DFT results

Task: estimate the GGA-PBE result for inverse perovskite InSc3N.
Answer: average DOS within approximately ±0.2 eV of the Fermi level 0.489 states/eV per atom

Task: estimate the GGA-PBEsol result for ScAs (Fm-3m, No. 225) (at the lattice parameters of ScP).
Answer: electron-phonon coupling constant λ 0.113 and 300 K electron mean free path 32.07 nm

Q: What does GGA-PBE give for Sn3Ag (I4/mmm, No. 139)?
A: The softest optical mode frequency at q = 0 (negative if unstable) is 34.55 cm^-1.

Measurements on SiC (F-43m) find a formation enthalpy of -65.3 kJ/mol (cubic, beta, 298.15 K).
Q: What does r²SCAN give for zincblende SiC (remark: doubtful: it includes the strain energy of another functional's geometry)?
A: The enthalpy of formation is -0.36 eV/atom.

Measurements on TaC (Fm-3m) find a resistivity of 30 μΩ cm (NaCl type).
Q: What does GGA-PBEsol give for rocksalt TaC (Fm-3m, No. 225)?
A: The resistivity ρ at 300 K is 15.0 μΩ·cm.

Task: estimate the PET-OMat-S (machine-learned potential) result for AlBP2 (P3m1, No. 156) (uniaxial strain ε = +1.5% along [1-100]).
Answer: V/N 16.3 Å^3/atom

Q: What does GGA-PBE give for Ni3Mg2N (R-3m, No. 166)?
A: The V/N is 11.9 Å^3/atom.

Q: What does HSE06@PBE give for InBPSb (P3m1)?
A: The computed bandgap energy is 0.81 eV.

Task: estimate the GGA-PBEsol result for PbCa3Se4 (Pm-3m, No. 221).
Answer: hole effective mass mh* harmonically averaged over directions 0.104 m_e, shear modulus (VRH average) 31.56 GPa, VRH Young's modulus 78.98 GPa, highest Γ-point phonon frequency of the simulation cell 179.4 cm^-1, νH 0.251 and polycrystalline longitudinal elastic wave velocity vl 4.321 km s⁻¹

Q: What does PW91 give for GaScN2 (R-3m, No. 166) (remark: doubtful: it includes the strain energy of another functional's geometry)?
A: The enthalpy of formation is -1.19 eV/atom.

Task: estimate the PBE0 result for rocksalt MgS.
Answer: computed Eg (direct) 5.683 eV

Task: estimate the LDA result for CdSr (Pm-3m, No. 221) (shear strain of +3.38% between the [001] and [110] directions).
Answer: average DOS within approximately ±0.2 eV of the Fermi level 0.639 states/eV per atom, Fermi velocity averaged over the Fermi surface 5.909 10⁵ m/s, energy relative to the unstrained structure 2.694 meV per atom and stress in shear 0.871 GPa

When SrO (Fm-3m) is measured, the thermal conductivity is 10 W/(m K) (300 K).
Q: What does GGA-PBEsol give for rocksalt SrO?
A: The average lattice thermal conductivity at room temperature is 12.43 W/(m K) and the average κL at room temperature (isotopically pure) is 12.47 W/(m K).

Q: What does r²SCAN give for Al4Ag (I4/m, No. 87) (at the lattice parameters of CuAl4)?
A: The average DOS within approximately ±0.2 eV of the Fermi level is 0.319 states/eV per atom, the Drude ħω_p (rms average over x, y and z) is 9.645 eV, the intraband plasma energy for polarisation parallel to the basal plane is 9.233 eV, the Drude plasma energy ħω_p along the c axis is 10.42 eV, the orientationally averaged ρλ figure of merit is 7.212 10⁻¹⁶ Ω m² and the in-plane ρλ product is 7.958 10⁻¹⁶ Ω m².

Q: What does LDA give for rocksalt ZrC ((001) in-plane biaxial strain of -1.5%)?
A: The average DOS within approximately ±0.2 eV of the Fermi level is 0.146 states/eV per atom, the energy relative to the unstrained structure is 11.49 meV per atom and the average of the two in-plane principal stresses (tension taken as positive) is -9.659 GPa.

Task: estimate the TASK result for ScGa2N3 (I-4m2, No. 119).
Answer: electron band mass 0.28 m_e